* wurtzite ZnO in P63mc: vdW-DF-cx theoretical Eg^dir 0.77 eV; vs expt.: band gap 3.4 eV (0 K)
* pyrite-type MnSe2 in Pa-3: r2SCAN0 theoretical bandgap 2.76 eV
* monoclinic AlBr3 in P21/c: PBE0 (remark: it relaxed far from the starting structure) volume per atom 46.3 Å^3/atom; vs expt.: volume 34.16 Å³/atom (293 K, diffraction)
* monoclinic CsInTe2 in C2/c, lattice parameters and atomic positions from r2SCAN+rVV10: HLE17 theoretical bandgap 1.87 eV; vs expt.: CsInTe2 (I4/mcm): band gap 2.16 eV